DFT results

According to PBEsol, La3Au3SbAs2H3 (space group #146) (remark: doubtful: the gap is so narrow that the bands may be inverted) has an average electron effective mass of 0.68 mₑ.

At the WC level, ThCr2Si2-type LaCo2P2 (P = 6 GPa) shows a total magnetic moment per atom of 0.21 μ_B/atom. When LaCo2P2 (I4/mmm) at ambient pressure is measured, the saturation moment per atom is 0.16 μB.

At the EAM (force field) level, α-W (+1% [111] uniaxial strain, lateral dimensions fixed) shows a strain energy of 2.435 meV/atom and a tension-positive uniaxial stress of 5.045 GPa.

According to PET-OMat-S (machine-learned potential), NiCuAl2 (space group #160) has a lowest zone-center optical phonon frequency (negative if imaginary) of 91.33 cm⁻¹.

At the PBEsol level, Ca4NPSe (space group #63) shows an atomic volume of 22.2 Å3/atom.

According to LDA, Te (space group Fmmm) has a calculated band gap of 0.00 eV. In experiments on Te (trigonal, P3121), the band gap is 0.32 eV (quoted from earlier literature).

At the BEEF-vdW level, LaYTl2Te2S2 (space group P2/m) shows a hole conductivity effective mass (directional harmonic mean) of 0.305 mₑ.

According to vdW-DF3-opt2, Ag2HgSiSe3Te (space group Cm) (-0.75% biaxial strain in the (001) plane) has a calculated band gap of 0.00 eV.

At the HSE06 level, Fe5Sn (space group #164) shows a total magnetic moment per atom of 2.37 μ_B/atom.

At the r2SCAN level, Ta2GaC (space group #160) shows a ΔHf of -0.60 eV atom⁻¹.

At the PBEsol level, Na8SeO3 (space group #221) shows an orientationally averaged electronic relative permittivity εr,∞ of 3.666, a static refractive index n(0) averaged over directions of 1.915 and an extraordinary minus ordinary refractive index of 0.000.

At the WC level, LuZr3N4 (space group Cmmm) (remark: doubtful: it includes the strain energy of another functional's geometry) shows a ΔHf of -1.95 eV atom⁻¹.